Compound & Symmetry & Case & Method & Volume [Å³ per atom] & experimental value \\
\hline
tetragonal SrRuO₃ & I4/mcm & at a pressure of 1.5 GPa & SevenNet-l3i5 (machine-learned potential) & 12.4 & SrRuO3 (Pnma) at ambient pressure: volume = 12.08 Å³/atom (diffraction) \\